Simulation summary

tetragonal Al4CN2O [No. 121] | PBEsol | volume per atom: 10.9 A^3/atom
orthorhombic InHf3 [No. 69] | PBEsol | volume per atom: 21.1 A^3/atom
cubic NiInSb [No. 216] | TM | volume per atom: 19.5 A^3/atom
hexagonal Ag3Co2Ti3 [No. 189] | EAM (force field) (remark: without LO-TO splitting) | highest phonon wavenumber at q = 0 (without LO–TO splitting): 284 cm⁻¹
Hf2ZrNb6Mo3 [Cmmm] | BEEF-vdW | volume per atom: 18.6 A^3/atom
monoclinic AgKSbCl6 [No. 5] | PET-MAD-S 1.6 (machine-learned potential) | lowest optical-branch frequency at the BZ center (negative for an imaginary mode): 10.00 cm⁻¹
trigonal In2BN2As [No. 156] | HSE06 (remark: doubtful: it includes the strain energy of another functional's geometry) | E_f: 0.19 eV/atom
tetragonal Pt3Ti3Ge2C [No. 119] | r2SCAN | directional harmonic mean hole mass ⟨1/m_h*⟩⁻¹: 0.560 m₀
tetragonal Cu2PtMn [No. 139], +3% strain applied along the [110] axis | PET-OMat-S (machine-learned potential) (remark: without LO-TO splitting) | highest phonon wavenumber at q = 0 (without LO–TO splitting): 227 cm⁻¹
KRhSe2 [P-3m1] | PBEsol | E_f: -0.73 eV/atom
tetragonal GaZn2Pt [No. 123] | PBEsol | lowest optical-branch frequency at the BZ center (negative for an imaginary mode): 88.51 cm⁻¹
hexagonal InCu3 [No. 194] | LDA | density of electronic states g(E) within roughly 0.2 eV on either side of the Fermi level: 0.307 states/eV per atom
rhombohedral RhInF6 [No. 148] | PBEsol | E_f: -1.98 eV/atom
cubic TlIrFeHf [No. 216] | revTPSS | volume per atom: 16.1 A^3/atom
TiMnRhSi [F-43m] | PBEsol | effective mass of electrons: 0.54 m₀
SrIr2B2 [Fddd] | MACE-MPA-0 (machine-learned potential) | volume per atom: 15.7 A^3/atom; vs lab value: volume = 15.19 Å³/atom (diffraction)
tetragonal ScY2ZnN [No. 123] | r2SCAN | density of electronic states g(E) within roughly 0.4 eV on either side of the Fermi level: 0.557 states/eV per atom | Γ-point frequency of the computational cell's topmost phonon branch: 503.5 cm⁻¹
wurtzite Si0.5Ge0.5 [No. 186], sheared by +3.6% between the [11-20] and [0001] axes | LDA | theoretical minimum direct band gap: 0.367 eV
hexagonal BiSF [No. 186] | r2SCAN (remark: without LO-TO splitting) | highest phonon wavenumber at q = 0 (without LO–TO splitting): 280 cm⁻¹
CuHg2GaTe3S [Cm], +1.2% biaxial strain in the (001) plane | PBEsol | lattice constant a: 8.592 angstrom | lattice constant b: 8.672 angstrom | cell parameter along the c axis: 7.398 angstrom | calculated density: 6.982 g/cc | mean nearest-neighbour distance: 2.480 angstrom | shortest Te–neighbor distance in the first coordination shell: 2.568 angstrom
trigonal HfLu2N3 [No. 164] | PBEsol | density of electronic states g(E) within roughly 0.4 eV on either side of the Fermi level: 0.170 states/eV per atom
tetragonal GaSr2O4 [No. 139], using the Sr2AlO4 cell parameters | TPSS (remark: doubtful: the average over energy may be far from the value at the Fermi level itself, and can even change the other way) | density of electronic states g(E) within roughly 0.2 eV on either side of the Fermi level: 1.351 states/eV per atom
TiNb2Sn [Ama2] | vdW-DF3-opt1 (remark: doubtful: it includes the strain energy of another functional's geometry) | E_f: -0.23 eV/atom
hexagonal calcium monotelluride [No. 194], at 1.5 gigapascals | PBEsol | lowest optical-branch frequency at the BZ center (negative for an imaginary mode): 89.54 cm⁻¹ | average high-frequency dielectric constant: 6.954 | directionally averaged long-wavelength refractive index: 2.637 | optical birefringence (extraordinary minus ordinary): -0.003
orthorhombic B2PSb [No. 26] | r²SCAN0 | theoretical electronic band gap: 1.69 eV
cubic MgS2 [No. 205], +2% biaxial strain in (001), no Poisson relaxation | GW (G0W0@r²SCAN) | theoretical minimum direct band gap: 4.505 eV
InGa2AlSb4 [R3m] | PBEsol | G_H: 26.38 GPa | Young's modulus (Voigt–Reuss–Hill average): 67.13 GPa | elastic stiffness c11: 87.48 GPa | elastic stiffness c12: 32.06 GPa | elastic stiffness c13: 26.74 GPa | elastic stiffness c33: 96.49 GPa
monoclinic Cd2ZnGe3As6 [No. 5] | r2SCAN | theoretical electronic band gap: 0.00 eV
TiZr2S2Se4 [C2/m], +0.75% biaxial strain in the (010) plane | rVV10 | lattice constant a: 13.74 angstrom | lattice constant b: 3.702 angstrom | cell parameter along the c axis: 8.877 angstrom | calculated density: 4.649 g/cc | mean nearest-neighbour distance: 2.595 angstrom | shortest Zr–neighbor distance in the first coordination shell: 2.571 angstrom
trigonal AlYSi2 [No. 164] | r2SCAN | ab-plane electron-phonon resistivity at 300 K: 18.80 μΩ·cm | c-axis electron-phonon resistivity at 300 K: 94.52 μΩ·cm | dimensionless electron–phonon coupling λ_el-ph: 0.385 | electronic MFP λ_e (T = 300 K): 9.273 nm
InGa2B2As5 [R3m], at 1.5 GPa | optB86b-vdW | theoretical electronic band gap: 0.00 eV
monoclinic Ir2ZrSSe5 [No. 8] | r²SCAN+rVV10 | shortest Se–neighbor distance in the first coordination shell: 2.492 angstrom | distance from selenium to the furthest atom in its first coordination sphere: 2.681 angstrom